Calculated properties

Within HSEsol, Zr2CuSi4 [Cmcm] is found to have a density of states within about 0.4 eV of the Fermi level of 0.217 states/eV per atom.
A neutral Ti monovacancy in Sr2Ti2O5 [P4/mmm] (36-atom host supercell, chemical potentials taken from the elemental phases) was studied in r2SCAN meta-GGA, where its formation energy equals 3.33 eV.
Hg on the Ag site in AgMnBr3 [C2/m] (16.7% Hg-doped) was studied in TPSSh, where its calculated widest gap near the Fermi level equals 1.044 eV, its calculated gap between filled and empty levels equals 0.749 eV, its net spin moment of the cell equals 29 μB and its largest spin moment on one atom equals 4.506 μB.
Ru on the In site in L12 Ni3In (25% Ru-doped) was studied in DFT (PBEsol), where its lattice constant a equals 3.648 Å, its mean distance from the doped site to its 12 nearest neighbours equals 2.514 Å and its change in volume per atom equals -2.824 %.
Within DFT (PBEsol), the (11-20) surface of TaMoN [R3m] (5.9 Å film) (remark: doubtful: the cell's symmetry or starting geometry may have kept it from a lower structure) is found to have a surface energy of 2.96 J/m2.
Within r2SCAN meta-GGA, MnPt6Ni5 (001) [P2/m] (film 6.5 angstroms in thickness) is found to have a density of states within about 0.2 eV of the Fermi level of 0.853 states/eV per atom, a spin polarisation near the Fermi level of -60.71 % and a largest spin moment on one atom of 3.912 μB.
An atomically thin sheet of Ta3TeI7 [P63mc] (1-layer-thick film) was studied in optB88-vdW, where its calculated band gap equals 0.70 eV.
Ag on the In site (site 2 of 3) in La2RhIn8 [P4/mmm] (6.25% Ag-doped) was studied in DFT (PBEsol) (remark: doubtful: the average over energy may be far from the value at the Fermi level itself, and can even change the other way), where its density of states within about 0.4 eV of the Fermi level equals 0.435 states/eV per atom.
Mg2Nb16C9 [Cm] (distant dopant pair) was studied in PET-MAD-S 1.6 (machine-learned potential), where its interaction energy of the pair (negative for attraction) equals 0.021 eV.
A neutral Se vacancy in LiAlSe2 [I-42d] (32-atom cell, from the pure elements) was studied in PBEsol+D3(BJ) (remark: doubtful: it includes the strain energy of another functional's geometry), where its formation energy equals 3.51 eV.
Ta3Nb5N8 [P-6m2] was studied in AM05, where its density of states within about 0.4 eV of the Fermi level equals 0.208 states/eV per atom.
Co3Cu4 [R3m] was studied in DFT (PBEsol), where its density of states within about 0.2 eV of the Fermi level equals 0.665 states/eV per atom, its spin polarisation near the Fermi level equals -49.60 % and its largest spin moment on one atom equals 1.631 μB.
AlIn2GaPAs3 [Cm] was studied in HSE06 hybrid DFT, where its calculated band gap equals 1.16 eV.
Within HSE06 hybrid DFT, the (010) surface of Tl2HgSe2 [Pbam] (5.7 Å film) is found to have a calculated smallest direct gap of 2.112 eV.
Within r2SCAN meta-GGA, an atomically thin sheet of MnSn2O2Cl2 is found to have a lattice constant a of 3.599 Å, a lattice constant b of 12.11 Å and a height between the outermost atoms of 3.550 Å.
Within PET-OMat-S (machine-learned potential), Ba2RhH5 [I4mm] is found to have a volume of 16.5 Å³/atom.
Measurements on TaPtSi (Pnma) find a = 6.399, b = 3.815, c = 7.367 Å (powder XRD, on the paper's own axes). TaPtSi [Pnma] was studied in r2SCAN meta-GGA, where its density equals 14.83 g/cm³, its mean distance to the nearest neighbour equals 2.471 Å, its lattice constant a equals 6.434 Å, its lattice constant b equals 3.802 Å, its lattice constant c equals 7.398 Å and its mean distance from Ta to its 15 nearest neighbours equals 2.970 Å.
Within r2SCAN meta-GGA, Rb on the Sr site in SrCuO2 [Cmcm] (25% Rb-doped) is found to have a lattice constant a of 3.756 Å, a lattice constant b of 16.26 Å, a lattice constant c of 3.872 Å, a mean distance from the doped site to its 7 nearest neighbours of 2.719 Å and a change in volume per atom of 3.749 %.
Within DFT-LDA, CsAgTeCl6 (11-20) [P312] (film 3.5 angstroms in thickness) is found to have an electron affinity of 5.82 eV.
Within r2SCAN-L, Pb substituting for Cd in CdO [Fm-3m] (1 in 16) is found to have a density of states within about 0.4 eV of the Fermi level of 0.027 states/eV per atom.
S substituting for Te (site 1 of 2) in NbW3Se6Te2 [P3m1] (1 in 8) was studied in HSE06 hybrid DFT, where its density of states within about 0.4 eV of the Fermi level equals 0.202 states/eV per atom.
Within r2SCAN meta-GGA, CaGdLi2Pb2 [C2/m] is found to have a density of states within about 0.4 eV of the Fermi level of 0.397 states/eV per atom, a spin polarisation near the Fermi level of -7.55 % and a largest spin moment on one atom of 7.178 μB.
Within PBEsol+D3(BJ), the (10-10) surface of Be3ZnCd2Se3Te3 [P31m] (6.1 Å film) is found to have an ionization potential of 5.66 eV.
Within r2SCAN+SOC, Cd substituting for In (8-fold site) in La3YIn4 [P4/mmm] (1 in 16) (remark: doubtful: it includes the strain energy of another functional's geometry) is found to have a substitution energy of 0.45 eV.
Within DFT (PBEsol), PbCd2STe2 (11-20) [P3m1] (film 7.0 angstroms in thickness) is found to have a surface energy of 0.23 J/m2.
In the lab, undoped MgWO4 (wolframite, monoclinic, P2/c) shows a band gap of 4.06 eV. Zn substituting for W in wolframite-type MgWO4 [P2/c] (1 in 4) was studied in HSE06 hybrid DFT, where its calculated widest gap near the Fermi level equals 1.746 eV, its calculated gap between filled and empty levels equals 1.539 eV, its net spin moment of the cell equals 4 μB and its largest spin moment on one atom equals 0.858 μB.
Within HSEsol, RbSe3 [P-1] is found to have a calculated band gap of 1.87 eV.
A neutral O monovacancy (site 3 of 3) in MgSO4 [Pmn21] (calculated in a cell of 24 atoms) was studied in HSE06 hybrid DFT, where its mean outward shift of the defect site's first shell of neighbours equals -0.180 Å and its largest shift of a host atom equals 0.195 Å.
Li2BaSrP2 [C2/m] was studied in SevenNet-0 (machine-learned potential), where its shear modulus (Hill average) equals 21.84 GPa, its Young's modulus (Hill average) equals 56.72 GPa, its elastic constant C11 equals 86.87 GPa, its elastic constant C12 equals 29.91 GPa, its elastic constant C13 equals 34.30 GPa and its elastic constant C33 equals 57.53 GPa.
Within PET-MAD-S 1.6 (machine-learned potential), Ga6S6Te2Se [C2/m] (remark: doubtful: it includes the strain energy of another functional's geometry) is found to have a formation energy of -0.53 eV/atom.
Zr on the Hf site (13-fold site) in Hf4Pd [I4/mmm] (on 1 of 20 sublattice sites) was studied in SOGGA, where its substitution energy equals 0.04 eV.
Within HSEsol, Lu on the Sb site in Sb2Se2Te [R-3m] (on 1 of 14 sublattice sites) is found to have a calculated widest gap near the Fermi level of 1.003 eV and a calculated gap between filled and empty levels of 1.003 eV.